Simulation summary

| formula | space group | method | mean atomic volume [Å3/atom] | experimental value |
|---|---|---|---|---|
| Si2GeSn | #160 | DFT (PBEsol) | 24.0 | - |
| IrPd2NiGe2 | #115 | PET-OMat-S (machine-learned potential) | 14.9 | - |
| hafnium trialuminide (HfAl3) | #69 | SevenNet-0 (machine-learned potential) | 17.2 | - |
| Au2Ag7In3 | Amm2 | PET-MAD-S 1.6 (machine-learned potential) | 18.9 | - |
| Cs2Pb2Cl3I2Br | #47 | DFT (PBEsol) | 40.8 | - |
| Fe2CoNi | #123 | DFT (PBE) | 11.6 | - |
| moganite (silicon(IV) oxide) | - | MACE-MPA-0 (machine-learned potential) | 13.8 | volume 12.67 Å³/atom (298 K, diffraction) |
| Pt3Pd2 | R-3m | EAM (force field) | 14.8 | - |